HSE06 hybrid DFT predicts that CuAgAl2Te4 [I-4] (remark: doubtful: it includes the strain energy of another functional's geometry) has an alloy formation enthalpy from the I$\bar{4}$2d parent compounds AgAlTe$_2$ and CuAlTe$_2$ of 6.176 meV per atom. DFT (PBEsol) predicts that TiCd [#187] (keeping the MgTi lattice) (remark: doubtful: two programs disagree under PBEsol) has a Drude plasma frequency for light polarized along c of 0.901 eV and an out-of-plane (c-axis) ρλ product of 171.2 10⁻¹⁶ Ω m². SevenNet-l3i5 (machine-learned potential) gives D1a Ni$_4$Mo a volume per atom of 11.7 Å³/atom. Experiment gives Ni4Mo (I4/m) a volume of 11.66 Å³/atom (diffraction). DFT (PBEsol) gives La2Co2RhNi [C2/m] a DOS near E$_F$ (about ±0.4 eV) of 0.983 states/eV per atom, a spin polarization P close to the Fermi level of -30.08 %, a G$_H$ of 31.07 GPa, an isotropic Young's modulus in the Voigt–Reuss–Hill (VRH) scheme of 85.98 GPa, a Γ-point frequency of the computational cell's topmost phonon branch of 237.3 cm^-1 and a highest spin moment of any atom of 0.647 μ_B.